Calculated properties

Experiment gives ZnSiO3 (C2/c) a volume of 11.05 Å³/atom (diffraction). DFT (r2SCAN) predicts that orthorhombic ZnSiO3 (space group Ibam) has a volume per atom of 14 Å³/atom.
optB88-vdW gives Rb2NaRhI6 (space group P-3m1) a volume per atom of 41 Å³/atom.
hybrid DFT (HSE06) predicts that rhombohedral MgHgZn3S5 (space group R3m) has a volume per atom of 22 Å³/atom.
r2SCAN+SOC predicts that tetragonal Ti3Si3Mo2Ru4 (space group I4/mmm) has a volume per atom of 14 Å³/atom.
PET-OMAD-S (machine-learned potential) gives orthorhombic TiMo2TaSi4 (space group Pmm2) (uniaxial strain ε = -3% along [010]) a volume per atom of 15 Å³/atom.
AM05 gives hexagonal NiCu (space group P-6m2) a volume per atom of 11 Å³/atom.
DFT (r2SCAN) gives trigonal Mg3ZnO4 (space group P3m1) (under biaxial strain of +1.5% in the (0001) plane) a volume per atom of 12 Å³/atom.
PET-OMat-S (machine-learned potential) gives WAs2 (space group C2/m) (+2% uniaxial strain along [010]) a volume per atom of 18 Å³/atom.